VTaO4 in P-4m2, at 2.5 GPa / r²SCAN+rVV10 / largest local magnetic moment (spin contribution): 1.858 Bohr magnetons
SrLuFe4O7 in Cc / DFT-r2SCAN / largest local magnetic moment (spin contribution): 3.880 Bohr magnetons
CdNiO2 in R-3m / DFT (LDA) / largest local magnetic moment (spin contribution): 1.432 Bohr magnetons
goethite (HFeO2) in Pnma, (010) plane strained biaxially by +2% / WC / largest local magnetic moment (spin contribution): 3.634 Bohr magnetons [experimental value: HFeO2 (Pnma): ordered moment = 4.45 μB (for Fe, at 15 K, by neutron diffraction, on a powder)]
Li2Mn3TaO8 in R-3m / PBE+U / largest local magnetic moment (spin contribution): 3.880 Bohr magnetons
V2InSe2O10 in P1 / DFT-r2SCAN / largest local magnetic moment (spin contribution): 1.820 Bohr magnetons
Bi2FeAlO6 in R3, (0001) plane strained biaxially by +2% / mBJ (remark: not the ground state) / largest local magnetic moment (spin contribution): 4.122 Bohr magnetons
MnCl2 in C2/m, on the lattice of MnBr2 / DFT (LDA) / largest local magnetic moment (spin contribution): 4.299 Bohr magnetons
NbVO4 in Cmmm, +2.25% [001] uniaxial strain, lateral dimensions fixed / DFT-HSE06 / largest local magnetic moment (spin contribution): 1.853 Bohr magnetons
Fe2CoNi2 in I4mm, [001] axis strained uniaxially by -3.6% / DFT-PBEsol / largest local magnetic moment (spin contribution): 2.338 Bohr magnetons / stress along the uniaxial loading direction (positive for tension): -6.397 GPa
BaLa3Ni2O8 in Amm2 / PBE+U / largest local magnetic moment (spin contribution): 1.660 Bohr magnetons
Sr2NiAsO6 in Fm-3m / DFT-r2SCAN / largest local magnetic moment (spin contribution): 1.810 Bohr magnetons
CdMnTe2 in Pm / PBE0 / largest local magnetic moment (spin contribution): 4.473 Bohr magnetons
Pb2NiMoO6 in I4/m / PBE+U / largest local magnetic moment (spin contribution): 1.800 Bohr magnetons
LiCoRhF6 in P42nm / PBE+U / largest local magnetic moment (spin contribution): 2.790 Bohr magnetons
NiAl2F9 in Cmcm / DFT-r2SCAN / largest local magnetic moment (spin contribution): 2.210 Bohr magnetons
Li4Cr3FeO8 in C2 / PBE+U / largest local magnetic moment (spin contribution): 4.260 Bohr magnetons
AgCrTe2 in R3m, (0001) plane strained biaxially by +3% / DFT-HSE06 / largest local magnetic moment (spin contribution): 3.404 Bohr magnetons
NaMnSn2F11 in C2/m / PBE+U / largest local magnetic moment (spin contribution): 4.680 Bohr magnetons
NiClI, two-dimensional crystal, isotropic in-plane strain of +0.5% / LDA+U / largest local magnetic moment (spin contribution): 1.486 Bohr magnetons
Ba2NiAl3O8 in P21 / PBE+U / largest local magnetic moment (spin contribution): 2.110 Bohr magnetons
LiAgNi2F6 in Cmcm / DFT-r2SCAN / largest local magnetic moment (spin contribution): 1.740 Bohr magnetons
rutile MnF2 in P42/mnm / mBJ / largest local magnetic moment (spin contribution): 5.800 Bohr magnetons [experimental value: ordered moment = 5 μB (rutile, for Mn)]
Ba3NiGe5O14 in P321 / PBE+U / largest local magnetic moment (spin contribution): 1.800 Bohr magnetons